Calculated properties

| Crystal | Space group | System | Method | Volume [Å³ per atom] | experimental value |
|---|---|---|---|---|---|
| delafossite silver indium oxide | - | (11-20) biaxial strain, ε = -1.6% | PET-OMAD-S (machine-learned potential) | 14.4 | unstrained AgInO2 (R-3m): volume 14.63 Å³/atom (diffraction) |
| L21 InPd2Gd | - | (001) biaxial strain, ε = +2% | r2SCAN | 19.9 | unstrained InPd2Gd (Fm-3m): volume 19.27 Å³/atom (diffraction) |
| Zn2HgCdSe4 | P3m1, no. 156 | - | r2SCAN | 25.9 | - |
| Ru2NbZr | P4/mmm, no. 123 | - | PBEsol | 16.1 | - |
| Li2PbGeS4 | I-42m | -2.4% uniaxial strain along [001] | PET-OMAD-S (machine-learned potential) | 20.1 | - |
| In7P2As3Sb2 | R3m, no. 160 | under uniaxial strain of -0.75% in the [1-100] direction | PBEsol | 29.1 | - |
| HfMo5Ga2 | P-4m2 | - | HSE12s | 15.6 | - |
| PdBaGeSi2 | I4mm, no. 107 | - | mBEEF | 20.3 | - |
| AgAuNb | Cmme, no. 67 | - | HSE06 | 17.5 | - |
| BeZn4STe4 | I-4 | - | r2SCAN | 25.3 | - |
| K2HgSiSe4 | I-42m | - | HISS | 27.6 | - |
| Al6Ga3ZrHf2 | Fmmm, no. 69 | - | PBEsol | 17.0 | - |
| LaPtSb | I41md | - | MACE-MPA-0 (machine-learned potential) | 26.3 | - |
| Ge3Sn | R-3m, no. 166 | - | PBEsol | 25.7 | - |
| strontium hexafluorozirconate | P312, no. 149 | - | MS0 | 18.6 | - |
| LaAgTe2 | P212121 | - | N12 | 31.7 | - |
| InGa4P2Sb3 | R3m | - | LDA | 25.8 | - |
| ZrRhPtAu | Pmmm | - | HSE06 | 16.2 | - |
| MgYSn2 | P4/mmm | - | LDA | 23.2 | - |
| Al3Sr2 | Fdd2, no. 43 | - | optB88-vdW | 28.0 | - |
| ZnHg4S4Se | R3m, no. 160 | - | MACE-MPA-0 (machine-learned potential) | 26.4 | - |
| hexagonal niobium diboride | - | (10-10) biaxial strain, ε = +0.8% | rev-vdW-DF2 | 9.4 | - |
| wurtzite-stannite Cu2MgSiS4 | - | - | PBEsol | 18.3 | volume 18.83 Å³/atom (293 K, diffraction) |
| Cd3ZnS4 | P3m1 | - | Stillinger-Weber (force field) | 23.4 | - |